{"compound": "Co5 Fe3", "space_group": "Pmm2, #25", "system": "ε_[001] = +0.75%, uniaxial", "method": "GGA-PBE", "lattice parameter a [Å]": 2.814, "lattice parameter b [Å]": 4.012, "unit-cell edge length c [Å]": 8.094, "ρ [g/cm^3]": 8.399, "mean nearest-neighbour distance [Å]": 2.432, "distance from iron to the closest atom in its first coordination shell [Å]": 2.411}
{"compound": "β-Ga2O3", "space_group": "C2/m", "method": "GGA-PBEsol", "lattice parameter a [Å]": 12.28, "lattice parameter b [Å]": 3.050, "unit-cell edge length c [Å]": 5.814, "ρ [g/cm^3]": 5.885, "mean nearest-neighbour distance [Å]": 1.868, "interaxial angle β in the conventional cell [°]": 103.7, "expt.": "a = 12.214, b = 3.037, c = 5.798 Å (beta (monoclinic), on the paper's own axes), density 5.88 g/cm³ (β, X-ray density)"}
{"compound": "layered Li2MnO3", "method": "PBE+U", "lattice parameter a [Å]": 4.993, "lattice parameter b [Å]": 8.630, "unit-cell edge length c [Å]": 5.071, "interaxial angle β in the conventional cell [°]": 109.5, "expt.": "a = 4.938, b = 8.542, c = 5.032 Å (synchrotron powder XRD, on the paper's own axes)"}
{"compound": "ordered ZnS0.5Se0.5", "space_group": "P3m1, #156", "system": "under biaxial strain of +2% in the (0001) plane", "method": "GGA-PBEsol", "lattice parameter a [Å]": 3.963, "unit-cell edge length c [Å]": 18.85, "ρ [g/cm^3]": 4.698, "mean nearest-neighbour distance [Å]": 2.372, "distance from zinc to the closest atom in its first coordination shell [Å]": 2.322, "d_max from Zn to its first coordination shell [Å]": 2.453}
{"compound": "Ge1 Sb1 Sc1 Se5 Sn1", "space_group": "P3m1, #156", "system": "under biaxial strain of -2% in the (0001) plane", "method": "rVV10", "lattice parameter a [Å]": 3.992, "unit-cell edge length c [Å]": 16.70, "ρ [g/cm^3]": 5.424, "mean nearest-neighbour distance [Å]": 2.797, "distance from germanium to the closest atom in its first coordination shell [Å]": 2.781, "d_max from Ge to its first coordination shell [Å]": 2.947}
{"compound": "polarite (BiPd)", "system": "under biaxial strain of +1% in the (001) plane", "method": "GGA-PBE", "lattice parameter a [Å]": 9.013, "lattice parameter b [Å]": 7.394, "unit-cell edge length c [Å]": 10.64, "ρ [g/cm^3]": 11.81, "mean nearest-neighbour distance [Å]": 2.898, "distance from palladium to the closest atom in its first coordination shell [Å]": 2.875, "expt.": "BiPd (Cmc21): a = 8.707, b = 7.203, c = 10.662 Å (diffraction, on the paper's own axes); unstrained BiPd (sobolevskite, P63/mmc): density 11.88 g/cm³ (X-ray density)"}
{"compound": "Re1 S1 Se1", "space_group": "P-6m2, #187", "method": "PBE+D3(BJ)", "lattice parameter a [Å]": 3.176, "unit-cell edge length c [Å]": 12.32, "ρ [g/cm^3]": 9.168, "mean nearest-neighbour distance [Å]": 2.466}
{"compound": "SnGeSi6O16", "space_group": "C2", "system": "-1% biaxial strain in the (010) plane", "method": "GGA-PBEsol", "lattice parameter a [Å]": 15.71, "lattice parameter b [Å]": 7.144, "unit-cell edge length c [Å]": 7.086, "ρ [g/cm^3]": 2.875, "mean nearest-neighbour distance [Å]": 1.652, "distance from oxygen to the closest atom in its first coordination shell [Å]": 1.629}
{"compound": "Na1 P1 Sn1", "space_group": "P6_3mc, #186", "method": "DFT-LDA", "lattice parameter a [Å]": 3.828, "unit-cell edge length c [Å]": 11.39, "ρ [g/cm^3]": 3.969, "mean nearest-neighbour distance [Å]": 2.681, "expt.": "a = 3.882, c = 11.68 Å (298 K, powder XRD)"}
{"compound": "ordered Mg0.25Hg0.25Zn0.5S", "space_group": "P3m1, #156", "system": "under biaxial strain of +2.4% in the (0001) plane", "method": "GGA-PBE", "lattice parameter a [Å]": 4.078, "unit-cell edge length c [Å]": 12.89, "ρ [g/cm^3]": 4.328, "mean nearest-neighbour distance [Å]": 2.422, "distance from mercury to the closest atom in its first coordination shell [Å]": 2.558, "d_max from Hg to its first coordination shell [Å]": 2.585}
{"compound": "lithium niobite (LiNbO2)", "space_group": "P6_3/mmc, #194", "method": "GGA-PBE", "lattice parameter a [Å]": 2.919, "unit-cell edge length c [Å]": 10.52, "ρ [g/cm^3]": 5.640, "mean nearest-neighbour distance [Å]": 2.134, "expt.": "a = 2.906, c = 10.447 Å (hexagonal, X-ray powder diffraction)"}
{"compound": "magnesium aluminum oxide (MgAl2O4)", "space_group": "Imma, #74", "system": "under biaxial strain of +1.2% in the (010) plane", "method": "GGA-PBE", "lattice parameter a [Å]": 5.777, "lattice parameter b [Å]": 5.742, "unit-cell edge length c [Å]": 8.219, "ρ [g/cm^3]": 3.466, "mean nearest-neighbour distance [Å]": 1.871, "distance from oxygen to the closest atom in its first coordination shell [Å]": 1.800, "expt.": "unstrained MgAl2O4 (spinel, Fd-3m): density 3.58 g/cm³"}
{"compound": "Ge1 Hf1 N8 Si2 Sn2", "space_group": "Cm, #8", "method": "GGA-PBEsol", "lattice parameter a [Å]": 10.30, "lattice parameter b [Å]": 6.069, "unit-cell edge length c [Å]": 5.998, "ρ [g/cm^3]": 7.068, "mean nearest-neighbour distance [Å]": 1.905, "interaxial angle β in the conventional cell [°]": 124.6}
{"compound": "S2 Se2 Sn1 Zr1", "system": "2D sheet, uniaxial ε = -2% along the shortest lattice translation", "method": "GGA-PBEsol", "lattice parameter a [Å]": 3.603, "lattice parameter b [Å]": 6.559, "mean nearest-neighbour distance [Å]": 2.568, "thickness t measured between outermost atomic centres [Å]": 3.211, "distance from selenium to the closest atom in its first coordination shell [Å]": 2.667, "d_max from Se to its first coordination shell [Å]": 2.725}
{"compound": "S2 Se5 Zn7", "space_group": "R3m, #160", "system": "ε_[0001] = +2.25%, uniaxial", "method": "GGA-PBE", "lattice parameter a [Å]": 3.978, "unit-cell edge length c [Å]": 70.12, "ρ [g/cm^3]": 4.753, "mean nearest-neighbour distance [Å]": 2.442, "distance from zinc to the closest atom in its first coordination shell [Å]": 2.383, "d_max from Zn to its first coordination shell [Å]": 2.516}
{"compound": "PtNiSi2", "space_group": "Pmn21", "system": "-1% biaxial strain in the (001) plane", "method": "GGA-PBE", "lattice parameter a [Å]": 3.470, "lattice parameter b [Å]": 5.356, "unit-cell edge length c [Å]": 5.915, "ρ [g/cm^3]": 9.363, "mean nearest-neighbour distance [Å]": 2.362, "distance from platinum to the closest atom in its first coordination shell [Å]": 2.356}
{"compound": "Re1 S2 Se2 Ti1", "space_group": "Pm, #6", "system": "under biaxial strain of -1% in the (001) plane", "method": "PBE+D3(BJ)", "lattice parameter a [Å]": 5.771, "lattice parameter b [Å]": 3.143, "unit-cell edge length c [Å]": 12.31, "ρ [g/cm^3]": 6.785, "mean nearest-neighbour distance [Å]": 2.427, "distance from titanium to the closest atom in its first coordination shell [Å]": 2.372}
{"compound": "alpha-NaS", "space_group": "P-62m", "system": "+1% biaxial strain in the (0001) plane", "method": "GGA-PBE", "lattice parameter a [Å]": 7.748, "unit-cell edge length c [Å]": 5.365, "ρ [g/cm^3]": 1.966, "mean nearest-neighbour distance [Å]": 2.533, "distance from sodium to the closest atom in its first coordination shell [Å]": 2.881, "d_max from Na to its first coordination shell [Å]": 2.973, "expt.": "unstrained NaS (α, Na2O2 type, P-62m): a = 7.629, c = 5.394 Å (X-ray diffraction), density 2.01 g/cm³"}
{"compound": "beta-NaFeO2-type magnesium silicon nitride", "method": "GGA-PBEsol", "lattice parameter a [Å]": 5.276, "lattice parameter b [Å]": 6.472, "unit-cell edge length c [Å]": 4.994, "ρ [g/cm^3]": 3.132, "mean nearest-neighbour distance [Å]": 1.827, "distance from silicon to the closest atom in its first coordination shell [Å]": 1.737, "expt.": "a = 5.272, b = 6.473, c = 4.986 Å (300 K, time-of-flight neutron powder diffraction, on the paper's own axes), density 3140 kg/m³ (ceramic, 300 K)"}
{"compound": "K4Sb2O5", "space_group": "Amm2", "system": "-2.4% uniaxial strain along [001]", "method": "GGA-PBE", "lattice parameter a [Å]": 6.500, "lattice parameter b [Å]": 3.907, "unit-cell edge length c [Å]": 18.47, "ρ [g/cm^3]": 3.397, "mean nearest-neighbour distance [Å]": 2.244, "distance from potassium to the closest atom in its first coordination shell [Å]": 2.664}
{"compound": "ordered Sc0.5In0.5Co3N", "space_group": "P4/mmm, #123", "method": "GGA-PBEsol", "lattice parameter a [Å]": 3.784, "unit-cell edge length c [Å]": 7.583, "ρ [g/cm^3]": 8.278, "mean nearest-neighbour distance [Å]": 2.047, "distance from cobalt to the closest atom in its first coordination shell [Å]": 1.880, "d_max from Co to its first coordination shell [Å]": 1.911}
{"compound": "PbGa2O4", "space_group": "Cc", "system": "-1.5% biaxial strain in the (001) plane", "method": "GGA-PBE", "lattice parameter a [Å]": 5.262, "lattice parameter b [Å]": 9.387, "unit-cell edge length c [Å]": 8.813, "ρ [g/cm^3]": 6.266, "mean nearest-neighbour distance [Å]": 1.921, "distance from lead to the closest atom in its first coordination shell [Å]": 2.310}
{"compound": "Fe2Ni", "space_group": "I4/mmm", "method": "GGA-PBEsol", "lattice parameter a [Å]": 2.442, "unit-cell edge length c [Å]": 10.94, "ρ [g/cm^3]": 8.673, "mean nearest-neighbour distance [Å]": 2.442}
{"compound": "Hf3 Nb4", "space_group": "Fmm2, #42", "method": "GGA-PBE", "lattice parameter a [Å]": 3.362, "lattice parameter b [Å]": 4.962, "unit-cell edge length c [Å]": 33.18, "ρ [g/cm^3]": 10.88, "mean nearest-neighbour distance [Å]": 2.833, "distance from niobium to the closest atom in its first coordination shell [Å]": 2.740}
{"compound": "zirconium disilicide (ZrSi2)", "space_group": "Cmcm, #63", "system": "under biaxial strain of +3.6% in the (001) plane", "method": "GGA-PBE", "lattice parameter a [Å]": 3.838, "lattice parameter b [Å]": 15.33, "unit-cell edge length c [Å]": 3.608, "ρ [g/cm^3]": 4.611, "mean nearest-neighbour distance [Å]": 2.605, "distance from zirconium to the closest atom in its first coordination shell [Å]": 2.762, "expt.": "ZrSi2 (Cmcm): a = 3.698, b = 14.761, c = 3.665 Å (X-ray powder diffraction, on the paper's own axes); unstrained ZrSi2 (orthorhombic, Cmcm): density 4.88 g/cm³ (theoretical density)"}
{"compound": "As3 Ca2 In3", "space_group": "P4mm, #99", "system": "ε_[110] = +0.5%, uniaxial", "method": "GGA-PBEsol", "lattice parameter a [Å]": 4.432, "unit-cell edge length c [Å]": 9.417, "ρ [g/cm^3]": 5.829, "mean nearest-neighbour distance [Å]": 2.969, "distance from calcium to the closest atom in its first coordination shell [Å]": 3.007, "d_max from Ca to its first coordination shell [Å]": 3.588}
{"compound": "P2 Pt1 Se6 Sn1", "space_group": "C2, #5", "system": "ε_[001] = +0.5%, uniaxial", "method": "rev-vdW-DF2", "lattice parameter a [Å]": 6.642, "lattice parameter b [Å]": 11.56, "unit-cell edge length c [Å]": 7.073, "ρ [g/cm^3]": 5.373, "mean nearest-neighbour distance [Å]": 2.306, "distance from tin to the closest atom in its first coordination shell [Å]": 2.858}
{"compound": "bismuth trichloride (BiCl3)", "system": "2D sheet", "method": "GGA-PBEsol", "lattice parameter a [Å]": 6.985, "mean nearest-neighbour distance [Å]": 2.720, "thickness t measured between outermost atomic centres [Å]": 3.112}
{"compound": "Ge1 N4 Si2", "space_group": "P1, #1", "system": "ε_[010] = -0.5%, uniaxial", "method": "GGA-PBEsol", "lattice parameter a [Å]": 5.741, "lattice parameter b [Å]": 7.859, "unit-cell edge length c [Å]": 7.932, "ρ [g/cm^3]": 3.949, "mean nearest-neighbour distance [Å]": 1.746, "distance from nitrogen to the closest atom in its first coordination shell [Å]": 1.707}
{"compound": "HfZrTiSiO8", "space_group": "P2", "method": "r²SCAN", "lattice parameter a [Å]": 5.376, "lattice parameter b [Å]": 5.417, "unit-cell edge length c [Å]": 5.569, "ρ [g/cm^3]": 5.496, "mean nearest-neighbour distance [Å]": 1.879, "interaxial angle β in the conventional cell [°]": 118.0}
{"compound": "H5 K3 Zn1", "space_group": "I4/mcm, #140", "system": "under biaxial strain of +0.75% in the (001) plane", "method": "GGA-PBEsol", "lattice parameter a [Å]": 7.403, "unit-cell edge length c [Å]": 10.94, "ρ [g/cm^3]": 2.080, "mean nearest-neighbour distance [Å]": 2.118, "distance from hydrogen to the closest atom in its first coordination shell [Å]": 1.644, "d_max from H to its first coordination shell [Å]": 2.735, "expt.": "unstrained H5 K3 Zn1 (I4/mcm): a = 7.582, c = 11.167 Å (diffraction)"}
{"compound": "ordered YAlGe0.75Si0.25", "space_group": "Amm2, #38", "system": "under biaxial strain of +1% in the (001) plane", "method": "GGA-PBEsol", "lattice parameter a [Å]": 11.54, "lattice parameter b [Å]": 4.056, "unit-cell edge length c [Å]": 10.22, "ρ [g/cm^3]": 4.925, "mean nearest-neighbour distance [Å]": 2.766, "distance from germanium to the closest atom in its first coordination shell [Å]": 2.707}